With HSE06, we obtain for berlinite (AlPO4) a calculated band gap of 7.73 eV. Experimentally, AlPO4 (phase not stated) has an optical gap of 8.1 eV. Calculations on Li5Mg3Pt8 (Pm-3m) with r2SCAN yield a calculated band gap of 0.00 eV. With HSE06, we obtain for Ba2Mn2SnAs4 (P-4m2) a band gap by HSE06 of 0.78 eV. Calculations on Ti2NiAl3 (P63/mmc) with PBE yield a bulk modulus of 126 GPa. With HSE06+D3, we obtain for B2Se2S (Cmcm) a calculated least direct gap of 2.23 eV, a density of 3.59 g/cm³ and an energy above competing phases of 171 meV/atom. With derived from a Pourbaix diagram (r2SCAN+U, with tabulated energies of ions and oxides), we obtain for MnSn2O6 (P-421m) a largest driving force per Mn atom to decompose in water at pH 0 from 1.23 to 1.8 V of 1.08 eV. With DD-r2SCANH with spin-orbit coupling, we obtain for Rb2Li2SnO4 (P-1) an excess of the least direct gap over the band gap by DD-r2SCANH of 0.00 eV. Calculations on Mg3SiSe4Cl2 (Pnma) with r2SCAN yield an energy of formation of -1.40 eV/atom. Calculations on Tl3BaInTe3 (Fmm2) with r2SCAN+rVV10 yield a density of 7.40 g/cm³, an energy above competing phases of 33 meV/atom and a cohesive energy of 3.17 eV/atom. Calculations on YCoC2 (Amm2) with PBE yield a volume of 12.1 Å³/atom. With r2SCAN, we obtain for ScMnCo2 (P4/mmm) a largest atomic moment of 3.10 μB, a magnetisation of 0.98 T, a size of the spin polarisation at Fermi level of 13 % and a lead of parallel spins over the best other order of 6 meV per magnetic atom. With r2SCAN+U, we obtain for BaMo2O4 (P2/c) a volume of 15.5 Å³/atom. Calculations on delta-AlO(OH) (Pmn21) with r2SCAN yield a volume of 7.0 Å³/atom. Measurements on it find a volume of 7.05 Å³/atom (diffraction). Calculations on HgBrCl (Cmc21) with HSE06 yield a calculated least direct gap of 3.54 eV. Calculations on RhPS (Pca21) with PBE yield a net moment of 0.00 μB/atom. With G0W0@HSE06, we obtain for AgMnF3 (R-3c) (start: HSE06) a band gap by G0W0 from HSE06 of 4.81 eV, a least direct gap within one spin by G0W0 from HSE06 of 4.90 eV, a splitting of the conduction edge between the spins by G0W0 from HSE06 of 0.00 eV and a splitting of the valence edge between the spins by G0W0 from HSE06 of 0.00 eV. Calculations on Sr2LuSbO6 (I4/m) with r2SCAN yield a net moment of 0.00 μB/atom. With r2SCAN+U, we obtain for NiMn2GeO6 (R3) an energy of formation of -1.74 eV/atom. With G0W0@r2SCAN, we obtain for BiHgO2I (P21/m) (start: r²SCAN) a least direct gap by G0W0 from r2SCAN of 2.80 eV and an excess of the least direct gap over the band gap by G0W0 from r2SCAN of 0.08 eV. Calculations on Ca2NiSn2 (C2/m) with r2SCAN yield a net moment of 0.00 μB/atom. Calculations on Nb5Pt3B (P63/mcm) with PBE yield a net moment of 0.00 μB/atom. Calculations on DyRh4Pb (P63mc) with r2SCAN (remark: 4f levels left out) yield a calculated band gap of 0.00 eV. With r2SCAN+rVV10, we obtain for BaPd2SbF (P4/nmm) a net moment of 0.00 μB/atom. Calculations on BiNiF6 (R-3) with r2SCAN+U yield a density of 5.53 g/cm³ and a states at Fermi level of 0.179 per eV per atom. With PBEsol, we obtain for Na4CuF5 (R-3m) a net moment of 0.00 μB/atom. Calculations on Rh2FeSi (I4/mmm) with r2SCAN yield an energy of formation of -0.56 eV/atom. Calculations on TlOH (R-3m) with HSE06 yield a calculated band gap of 2.12 eV. With r2SCAN, we obtain for Th3As2 (Pnma) (without spin polarization) a calculated band gap of 0.00 eV. With r2SCAN+rVV10, we obtain for PTeO4F (P4/n) a net moment of 0.00 μB/atom. With PBE, we obtain for Sc4Ni3Al5 (Pm) a volume of 16.9 Å³/atom. Calculations on YO2H (P63mc) with a learned potential, which relaxed it where DFT didn't yield a volume, as a learned potential alone relaxes it of 10.59 Å³ per atom, a formation energy, as a learned potential alone relaxes it of -2.794 eV per atom and an energy above rivals, as a learned potential alone relaxes it of 172 meV per atom. With HSE06, we obtain for Ba3InO4Cl (P-43m) a calculated band gap of 4.07 eV.